{"compound": "C4H4I2", "space_group": "P-1", "method": "r2SCAN+D3(BJ)", "cell volume per atom [Å3/atom]": 17, "experimental value": "volume 16.56 Å³/atom (90 K, diffraction)"}